Crystal & Symmetry & System & Method & Calculated bandgap energy [eV] & observed \\
\hline
C$_{4}$H$_{5}$N$_{3}$O$_{2}$ & P1 & P = 4 GPa & MN12-SX & 3.11 & - \\
Ti$_{3}$PtS$_{6}$Se$_{2}$ & P3m1 & - & r2SCAN+rVV10 & 0.00 & - \\
TlAlPAs & Pmm2 & - & GW (G₀W₀@HSE06) & 0.81 & - \\
Mg$_{6}$BiSbN & F$\bar{4}$3m & biaxially strained by +1% in the (001) plane & hybrid DFT (HSE06) & 0.00 & - \\
MgHgGe$_{2}$P$_{4}$ & I$\bar{4}$ & uniaxially strained by +2.4% along [001], zero transverse strain & hybrid DFT (HSE06) & 1.77 & - \\
lithium (Li) & I4/mmm & - & HSEsol & 0.00 & Li (phase not stated): band gap 0 eV (a metal, no gap) \\
Ca3GeO & Imma & - & HSE03 & 0.49 & band gap 0.8 eV (powder, diffuse reflectance) \\
RbCaRhF$_{6}$ & F$\bar{4}$3m & - & RS-DDH & 6.86 & - \\